Calculated properties

Crystal & Space group & System & Functional & Remark & Result & experiment \\
\hline
Ag$_2$BiLi$_4$Sb & P4/nmm, No. 129 & -0.5% uniaxial strain along [100] & PBEsol & - & V/N 17.7 Å3/atom & - \\
MgO$_4$Te & Cmcm, No. 63 & - & PBEsol & - & electron effective mass m* 0.38 mₑ & - \\
GeSb$_2$Te$_4$ (GST-124) & - & isolated sheet & HSE06@PBE & doubtful & valence band maximum below the vacuum level 4.62 eV & - \\
Br$_2$N$_2$Sr$_2$Ti & I4/mmm, No. 139 & - & PBE & - & V/N 21.3 Å3/atom & - \\
NaNbO3 & R3c & +1.5% uniaxial strain along [0001], other dimensions held & PBE & - & strain energy per atom 1.242 meV/atom; uniaxial normal stress (compression negative) 2.512 GPa & - \\
Ag$_2$CuSn & Pmm2, No. 25 & +1.5% shear strain between [001] and [100] & PBEsol & - & average nearest-neighbour interatomic distance 2.811 angstrom; minimum first-shell distance around Cu 2.796 angstrom; longest Cu bond length in the first coordination shell 2.953 angstrom & - \\
Cs$_2$O$_3$SSc$_2$ & R$\bar{3}$m, No. 166 & - & LDA & - & second-order elastic constant C$_{33}$ 77.81 GPa; second-order elastic constant C$_{44}$ 9.73 GPa; VRH Poisson's ratio 0.399; longitudinal sound velocity v$_l$ (polycrystalline) 4.510 km/s; v$_t$ (polycrystal) 1.851 km/s; Debye temperature from elastic constants 211.3 K & - \\
HgMn$_4$Pb & P$\bar{6}$m2, No. 187 & +2.4% biaxial strain in the (10-10) plane & WC & - & density of states N(E) averaged over approximately E$_F$ ± 0.2 eV 0.917 states/eV per atom; near-E$_F$ spin polarization 14.81 %; maximum spin magnetic moment on a single atom 3.475 Bohr magnetons & - \\
GeO$_2$ (germanium oxide) & P6$_3$22, No. 182 & - & PBEsol & - & formation energy per atom -1.61 eV atom⁻¹ & GeO2 (P3121): formation enthalpy -550 kJ/mol (298 K, thermochemical tables) \\
K$_2$TeBr$_6$ (potassium hexabromotellurate(IV)) & Fm$\bar{3}$m, No. 225 & at 2 GPa & MACE-MPA-0 (machine-learned potential) & - & V/N 32.7 Å3/atom & K2TeBr6 (Fm-3m) at ambient pressure: volume 34.47 Å³/atom (diffraction) \\
LiSb2 & Pa-3 & - & PBE & - & ρ 5.715 g/cm³; average nearest-neighbour interatomic distance 2.739 angstrom; a 6.627 angstrom; average distance from the Li site to its 6 nearest neighbors 2.739 angstrom & - \\
HfSe$_5$W & I4mm, No. 107 & - & PET-MAD-S 1.6 (machine-learned potential) & - & lowest zone-center optical phonon frequency (negative if imaginary) -44.91 cm⁻¹ & - \\